DFT results

* MgPt2Ni [P4/mmm], spins ferromagnetic: DFT (r2SCAN) formation enthalpy -0.52 eV per atom
* tetragonal HfPd [P4/nmm, #129], -3% biaxial strain in the (110) plane: PET-OMat-S (machine-learned potential) energy relative to the unstrained structure 28.21 meV atom⁻¹, mean in-plane stress σ_∥ (positive = tensile) -8.731 GPa
* tetragonal AgInMnTe2 [I-4m2, #119]: GAM largest local magnetic moment (spin contribution) 4.142 μ_B
* tetragonal CaSnS2 [P4/mmm, #123]: DFT-PBEsol θ_D from the mean sound velocity 334.8 K
* hexagonal SrNiPdSi [P-6m2, #187]: SOGGA cell volume per atom 19.2 Å3/atom
* reidite (ZrSiO4), +1.5% biaxial strain in the (110) plane: hybrid DFT (HSE06) (remark: doubtful) m_e* 3.87 m₀
* trigonal Zr2TiCN2 [P3m1, #156]: PET-OMAD-S (machine-learned potential) (remark: without LO-TO splitting) highest optical phonon frequency at Γ 617 1/cm
* tetragonal Na2ZnSnSe4 [I-42m, #121], at 4 GPa: G0W0+BSE 589 nm refractive index with excitonic contributions included 2.902
* PtB [I41/amd]: DFT (LDA) calculated band gap E_g 0.00 eV
* monoclinic C22H18N4O6S2 [P2_1/c, #14]: HSE06+D3 calculated minimum vertical band gap 2.148 eV
* tetragonal CdLi2SiTe4 [I-42m, #121]: vdW-DF-cx (remark: doubtful) direction-averaged hole mass m_h (harmonic mean) 0.959 m₀
* D019 Fe3Ga [P63/mmc], spins up-up-down: hybrid DFT (HSE06) mean density of states in a window of roughly ±0.2 eV centred on E_F 0.398 states/eV per atom, spin polarization near E_F -11.22 %, largest local magnetic moment (spin contribution) 2.819 μ_B; vs experimental value: Fe3Ga (Fm-3m): ordered moment = 2.5 μB (for Fe)
* rhombohedral Cs2K2HgSb2 [R-3m, #166]: DFT (r2SCAN) lowest Γ-point phonon frequency excluding acoustic modes (imaginary reported as negative) 19.57 1/cm
* Nb5In3 [Cmmm]: hybrid DFT (HSE06) mean density of states in a window of roughly ±0.2 eV centred on E_F 0.470 states/eV per atom
* tetragonal TiAu4 [I4/m, #87], -3% uniaxial strain along [110]: hybrid DFT (HSE06) cell volume per atom 16.8 Å3/atom
* orthorhombic OsTl2 [Fddd, #70]: PET-OMAD-S (machine-learned potential) (remark: doubtful) cell volume per atom 23.5 Å3/atom
* monoclinic Ta2Pd3Au4 [C2/m, #12]: r2SCAN+SOC mean density of states in a window of roughly ±0.2 eV centred on E_F 0.396 states/eV per atom
* cubic FeZn12 [Im-3, #204]: r2SCAN+rVV10 net magnetization 0.19 Bohr magnetons per atom
* Pd2AsTe3 [P-3m1]: rev-vdW-DF2 mean density of states in a window of roughly ±0.4 eV centred on E_F 0.463 states/eV per atom
* tetragonal Cs2AgBr7 [I4/mmm, #139]: MS1 cell volume per atom 39.3 Å3/atom
* orthorhombic GaAl2PAs2 [Imm2, #44], -2% biaxial strain in the (100) plane: GFN1-xTB (tight binding) energy relative to the unstrained structure 7.089 meV atom⁻¹, mean in-plane stress σ_∥ (positive = tensile) -2.596 GPa
* rhombohedral LaCuF6 [R-3m, #166]: SevenNet-l3i5+D3(BJ) (machine-learned potential) cell volume per atom 12.1 Å3/atom
* Ti2Fe2Co2AlGa [P-4m2]: DFT (r2SCAN) formation enthalpy -0.44 eV per atom
* monoclinic La4FeAg2 [C2/m, #12], at 6 GPa: optB88-vdW mean density of states in a window of roughly ±0.2 eV centred on E_F 0.977 states/eV per atom
* monoclinic Sn5PbSe8 [C2/m, #12]: r2SCAN+rVV10 cell length a 26.27 angstrom, length of lattice vector b 4.046 angstrom, cell length c 7.035 angstrom, ρ 6.385 g cm⁻³, avg. NN distance r_NN 2.818 angstrom, β (conventional cell) 94.81 °
* tetragonal Fe6Cu3PdMn2 [P4/mmm, #123]: DFT-PBEsol (remark: doubtful) ρ 9.076 g cm⁻³, avg. NN distance r_NN 2.477 angstrom, cell length a 2.521 angstrom, cell length c 21.37 angstrom, average distance from the Mn site to its 12 nearest neighbors 2.464 angstrom
* orthorhombic Hf3Zr2TiCu6 [Cmm2, #35]: DFT-PBEsol mean density of states in a window of roughly ±0.4 eV centred on E_F 0.558 states/eV per atom
* tetragonal Mn2Al [I4/mmm, #139]: MACE-MPA-0 (machine-learned potential) bulk modulus K 150 GPa
* cubic FeAu7 [Fm-3m, #225]: DFT (r2SCAN) mean density of states in a window of roughly ±0.2 eV centred on E_F 0.854 states/eV per atom, spin polarization near E_F -65.12 %, largest local magnetic moment (spin contribution) 3.274 μ_B
* Nb3ZnIn2 [P4/mmm], on the lattice of Zr3ZnIn2: DFT-PBEsol (remark: doubtful) mean density of states in a window of roughly ±0.2 eV centred on E_F 0.489 states/eV per atom
* rhombohedral Y3ScO6 [R-3, #148], +4.5% uniaxial strain along [0001]: HSE06+BSE 589 nm refractive index with excitonic contributions included 2.060
* Ge4SnSTe4 [R-3m], at 0.5 GPa: DFT (r2SCAN) cell length a 4.184 angstrom, cell length c 51.22 angstrom, ρ 6.106 g cm⁻³, avg. NN distance r_NN 2.927 angstrom, shortest Te–X distance (X in the first shell) 2.967 angstrom, longest Te–neighbour distance in the first coordination sphere 3.123 angstrom